| Compound | Space group | Case | measured | Theory | Remark | Volume [Å³ per atom] |
|---|---|---|---|---|---|---|
| NiPtAg4Cu10 | Pm | -1.5% uniaxial strain along [001] | - | r2SCAN meta-GGA | - | 13.1 |
| NpP | P6_3/mmc | - | - | r2SCAN-L | doubtful: it relaxed to a cell whose proportions differ from the given one's by over 8% | 25.0 |
| La4Se3 | R-3m | - | - | rev-vdW-DF2 | - | 30.6 |
| MgZrZn | P4/nmm | - | - | rSCAN | - | 19.4 |
| AuCl3 | P2_1/c | - | volume 26.81 Å³/atom (diffraction) | DFT-LDA | - | 23.6 |
| TcPt3O6 | Cmmm | - | - | DFT (PBEsol) | - | 11.2 |
| Ca2YSbO6 | Fm-3m | - | - | HSE06 hybrid DFT | - | 13.9 |
| NiAgCu6 | P2/m | 5 GPa | - | SevenNet-0 (machine-learned potential) | - | 12.1 |
| Ni3CuAl3 | R3m | - | - | EAM (force field) | doubtful: it relaxed to a cell whose proportions differ from the given one's by over 8% | 13.4 |
| Li7NbO6 | R3 | +1% biaxial strain in the (11-20) plane | - | r2SCAN meta-GGA | - | 9.2 |
| Ca2TeCl2 | P-3m1 | - | - | r2SCAN+rVV10 | - | 27.8 |
| Cr4BC | I422 | (001) biaxial strain, ε = -0.8% | - | DFT (PBEsol) | - | 8.8 |
| AgCu8 | I4/mmm | - | - | r2SCAN meta-GGA | - | 12.2 |
| Ti3Sn | Pm-3m | - | - | MS2 | - | 17.7 |
| Cu5Cd2Al | I4/mmm | - | - | r2SCAN+SOC | - | 13.9 |
| Pb4SSe2Te | C2/m | (001) biaxial strain, ε = -1.5% | - | PET-OMAD-S (machine-learned potential) | - | 28.4 |
| Ir8Ni | I4/mmm | uniaxially strained by +0.75% along [100] | - | r2SCAN meta-GGA | - | 13.9 |
| Zr2Fe2Cu | C2/c | - | - | HISS | - | 15.5 |
| UAgSb2 | P4/nmm | - | - | BEEF-vdW | - | 25.1 |
| BeZn4Te5 | I-4 | - | - | DFT-LDA | - | 25.5 |
| LiTiNO | Pmmn | - | - | r2SCAN meta-GGA | - | 9.1 |
| La4FeCuCo2Ge8 | Cm | 2.5 GPa | - | SevenNet-0 (machine-learned potential) | - | 19.2 |
| ZrNb3AlN5 | Imm2 | - | - | DFT (PBEsol) | - | 10.4 |
| In5N2Sb3 | Imm2 | 2 GPa | - | r2SCAN meta-GGA | - | 22.9 |